Computed values

crystal; space group; case; method; remark; result; expt.
hexagonal PbSiSn2; No. 187; -; PBEsol+D3(BJ); -; E_f 0.24 eV per atom; -
A15 IrV3; -; [001], [110] shear strain component = +0.75%; r²SCAN; -; "density of electronic states g(E) within roughly 0.2 eV on either side of the Fermi level 0.513 states/eV per atom; E(ε) − E(0) 0.261 meV/atom; shear stress 0.833 GPa"; -
monoclinic STe2Zr; No. 11; -; SCAN+rVV10; -; E_f -0.99 eV per atom; -
cubic HgTe; No. 216; biaxially strained by -4.5% in the (001) plane; HSE; -; V/N 34.2 Å³ per atom; unstrained HgTe (F-43m): volume 33.85 Å³/atom (diffraction)
CoPS; Pmn21; +2% uniaxial strain along [100]; HSE; -; "calculated E_g^dir 2.089 eV; E(ε) − E(0) 4.121 meV/atom; uniaxial stress (+ tensile, − compressive) 4.950 GPa"; -
monoclinic Ag2MnS3SeSi; No. 8; -; r²SCAN; -; total magnetic moment per atom 0.62 μ_B/atom; -
tetragonal AuLaOSe; No. 129; -; r2SCAN+D3(BJ); -; average electron effective mass 0.24 m_e; -
tetragonal AlBaMg; No. 139; -; GGA-PBEsol; without LO-TO splitting; highest phonon wavenumber at q = 0 (without LO–TO splitting) 293 1/cm; -
tetragonal As4CdSn2Zn; No. 82; at p = 4.5 GPa; GGA-PBEsol; -; lowest ω_opt(Γ) (< 0 if imaginary) 36.45 1/cm; -
Mg4Pt2GaGe; P-6m2; -; SevenNet-l3i5 (machine-learned potential); without LO-TO splitting; highest phonon wavenumber at q = 0 (without LO–TO splitting) 292 1/cm; -
orthorhombic Al6Mn3NbV2; No. 44; -; HISS; -; average electron effective mass 0.73 m_e; -
delafossite CoO2Pd; -; [11-20], [0001] shear strain component = +3.6%; HSE; -; density of electronic states g(E) within roughly 0.2 eV on either side of the Fermi level 0.078 states/eV per atom; -